DFT results

LaFe3B4O12 [R32], +1.5% biaxial strain in the (0001) plane, other dimensions held by PBEsol (remark: not the ground state; doubtful) -> hole eff. mass (directional harmonic avg.) 2.548 m_e
scandium orthotantalate [Pmn2_1] by PBEsol (remark: doubtful) -> hole eff. mass (directional harmonic avg.) 4.076 m_e
Zn6SSe4Te [P3m1] by PBE -> hole eff. mass (directional harmonic avg.) 0.265 m_e, Voigt–Reuss–Hill shear modulus 26.23 GPa, modulus of elasticity (Hill average) 67.88 GPa, elastic tensor component C11 91.58 GPa, elastic tensor component C12 39.93 GPa
layered perovskite Li2La2Ti3O10 by r2SCAN+rVV10 -> hole eff. mass (directional harmonic avg.) 1.435 m_e
Ag2PbO2 [C2/c] by PBE (remark: doubtful) -> hole eff. mass (directional harmonic avg.) 1.043 m_e
Mg2Cd4SeTe5 [Pmm2] by revPBE -> hole eff. mass (directional harmonic avg.) 0.271 m_e
KScPBr [R3m] by PBE (remark: doubtful) -> hole eff. mass (directional harmonic avg.) 1.687 m_e
MgCd2HgTe4 [Pm] by PBE+D3(BJ) -> hole eff. mass (directional harmonic avg.) 0.203 m_e
copper chromium disulfide [R-3m], -3% axial strain in the [0001] direction by PBEsol -> hole eff. mass (directional harmonic avg.) 0.518 m_e, largest atomic spin magnetic moment 2.827 Bohr magnetons, strain-induced change in total energy 11.60 meV/atom, stress along the uniaxial loading direction (positive for tension) -6.887 GPa; vs measured: unstrained CuCrS2 (R3m): ordered moment 2.37 μB (for Cr, by neutron diffraction)
MgCdGe2O4 [Pm] by PBE (remark: doubtful) -> hole eff. mass (directional harmonic avg.) 1.519 m_e
Y2ScAlO6 [P4/mmm] by PBE (remark: doubtful) -> hole eff. mass (directional harmonic avg.) 0.725 m_e
arsenopyrite-type RuSbS, uniaxial [010] strain of +1.5%, laterally clamped by GLLB-SC (remark: doubtful) -> hole eff. mass (directional harmonic avg.) 0.645 m_e
ZrTiSn2S8, 2D sheet, biaxial strain ε∥ = +0.75% by PBE -> hole eff. mass (directional harmonic avg.) 0.712 m_e, strain-induced change in total energy 1.049 meV/atom, average in-plane stress σ2D (+ tensile, − compressive) 0.569 N/m
W3MoS2Se6 [P3m1], ε_biax = +0.8% in the (0001) plane by LDA -> hole eff. mass (directional harmonic avg.) 0.929 m_e
ZrSn2S6 [C2/m], ε_biax = -0.75% in the (001) plane by PBEsol -> hole eff. mass (directional harmonic avg.) 1.064 m_e
ScBa2TaO6 [P4/mmm], P4/mmm order with 67% unlike pairs by PBEsol (remark: doubtful) -> hole eff. mass (directional harmonic avg.) 0.718 m_e